{"formula": "antifluorite Mg2Sn", "sg": "Fm-3m", "xc": "HSE06 hybrid DFT", "computed band gap [eV]": 0.20, "observed": "band gap 0.33 eV (0 K, indirect)"}
{"formula": "potassium trimolybdate", "sg": "C2/c", "xc": "r2SCAN meta-GGA", "formation energy [eV/atom]": -2.21}
{"formula": "zinc blende gallium arsenide", "xc": "SCAN", "remark": "without LO-TO splitting", "ω_max(Γ) [cm^-1]": 267, "observed": "highest zone-centre phonon 269.1 cm⁻¹ (polycrystal, 295 K, micro-Raman)"}
{"formula": "Ba2GdInSe5", "sg": "Cmc21", "xc": "AM05", "formation energy [eV/atom]": -1.63}
{"formula": "K2CuNbS4", "sg": "Fddd", "xc": "LAK", "formation energy [eV/atom]": -1.29}
{"formula": "chalcopyrite magnesium silicon phosphide", "xc": "DFT (PBEsol)", "formation energy [eV/atom]": -0.42}
{"formula": "layered perovskite distrontium ruthenate", "xc": "SCAN", "site-resolved spin magnetic moment of Ru [μB]": 1.07}
{"formula": "perovskite praseodymium scandate", "xc": "HSE06 hybrid DFT", "static dielectric constant ε_0": 23.3, "observed": "PrScO3 (Pnma): static permittivity 29 (film, along b, microwave microscopy)"}
{"formula": "chalcopyrite copper aluminum disulfide", "xc": "DFT (PBE)", "cell volume per atom [Å3/atom]": 18.8, "observed": "volume 18.57 Å³/atom (diffraction)"}
{"formula": "Fe7C3", "sg": "Pnma", "xc": "B3LYP", "remark": "it relaxed far from the starting structure", "B_0 [GPa]": 147, "observed": "Fe7C3 (hexagonal, ferromagnetic, P63mc): bulk modulus 201 GPa (300 K, powder XRD in diamond-anvil cell and multi-anvil press)"}
{"formula": "inverse spinel copper ferrite", "sg": "Imma", "xc": "PBE0", "high-frequency dielectric constant": 5.40}
{"formula": "Si2ON2", "sg": "Cmc21", "xc": "PBEsol, Reuss's bound at 300 K, on the crystal relaxed again in that", "B_0 [GPa]": 130}
{"formula": "CuCd(SeO3)2", "sg": "P21/c", "case": "r²SCAN-relaxed geometry", "xc": "PBEsol with its own U and V", "site-resolved spin magnetic moment of Cu [μB]": 0.72}
{"formula": "gadolinium manganite", "sg": "Pnma", "xc": "vdW-DF2", "formation energy [eV/atom]": -2.94}
{"formula": "trigonal lithium hexafluorozirconate", "xc": "revPBE", "highest Γ phonon frequency (with NAC) [cm^-1]": 580}
{"formula": "spinel CdCr2S4", "sg": "Fd-3m", "xc": "PBEsol+U", "remark": "of the electrons alone, at long wavelengths, on the crystal relaxed again in that", "index of refraction": 2.98, "observed": "refractive index 3.57 (polycrystal, at 633 nm, hot-pressed)"}
{"formula": "chalcopyrite copper iron sulfide", "xc": "PBEsol+U, on the crystal relaxed again in that, with a U of 3.5 eV on Fe", "remark": "the highest of several in any direction", "ω_LO(q → 0) [cm^-1]": 372}
{"formula": "CsCl-type TiRu", "xc": "DFT (PBEsol)", "cell volume per atom [Å3/atom]": 14.1, "observed": "volume 14.47 Å³/atom (diffraction)"}
{"formula": "demicheleite-(Cl) (bismuth sulfochloride)", "sg": "Pnma", "xc": "DFT (PBEsol)", "lattice constant a [Å]": 7.702, "unit cell dimension c [Å]": 10.059, "observed": "a = 7.7, b = 4, c = 9.87 Å (diffraction, on the paper's own axes)"}
{"formula": "monoclinic hafnium oxide", "xc": "rev-vdW-DF2", "computed band gap [eV]": 3.96, "observed": "band gap 5.7 eV (monoclinic)"}
{"formula": "CsCl-type iron monoaluminide", "xc": "B3LYP", "remark": "in its own antiferromagnetic order", "total magnetic moment per atom [μ_B/atom]": 0.00}
{"formula": "pyrophanite (manganese titanate)", "sg": "R-3", "case": "structure from r2SCAN with a Hubbard U correction", "xc": "r²SCAN with its own U and V", "site-resolved spin magnetic moment of Mn [μB]": 4.24, "observed": "ordered moment 4.55 μB (powder, for Mn, 4.2 K, neutron diffraction)"}
{"formula": "Cs2In2(Te4O10)(TeO3)2", "sg": "P-1", "case": "r²SCAN-relaxed geometry", "xc": "HSE06 hybrid DFT", "computed band gap [eV]": 4.34}
{"formula": "HgCdSBr", "sg": "Cmmm", "xc": "optB88-vdW", "lattice constant a [Å]": 9.555, "lattice parameter b [Å]": 16.855, "unit cell dimension c [Å]": 5.534}
{"formula": "double perovskite Ba2EuSbO6", "xc": "PBE0", "static dielectric constant ε_0": 22.9, "observed": "static permittivity 16.3 (at 1 MHz)"}
{"formula": "α-lanthanum", "xc": "PBE0", "site-resolved spin magnetic moment of La [μB]": 0.00}
{"formula": "tetragonal barium tungstate", "xc": "BLYP", "lattice constant a [Å]": 5.759, "unit cell dimension c [Å]": 13.063, "observed": "a = 5.629, c = 12.728 Å (polycrystal, 97% dense, X-ray diffraction at room temperature)"}
{"formula": "yttrium hexaboride", "sg": "Pm-3m", "xc": "revTPSS", "lattice constant a [Å]": 4.081, "observed": "a = 4.08 Å (CaB6 type)"}
{"formula": "rock salt barium selenide", "sg": "Fm-3m", "xc": "AM05", "zone-centre transverse optical phonon frequency [cm^-1]": 101, "observed": "zone-centre TO phonon 100 cm⁻¹"}
{"formula": "orthorhombic perovskite strontium zirconate", "sg": "Pnma", "xc": "revPBE+D3", "computed lowest direct bandgap [eV]": 3.84}
{"formula": "D022 vanadium trialuminide", "sg": "I4/mmm", "xc": "DFT (PBE)", "unit cell dimension c [Å]": 8.311, "observed": "a = 3.78, c = 8.322 Å (tetragonal)"}
{"formula": "monoclinic gallium telluride", "sg": "C2/m", "xc": "vdW-DF2", "cell volume per atom [Å3/atom]": 35.1, "observed": "volume 29.94 Å³/atom (diffraction)"}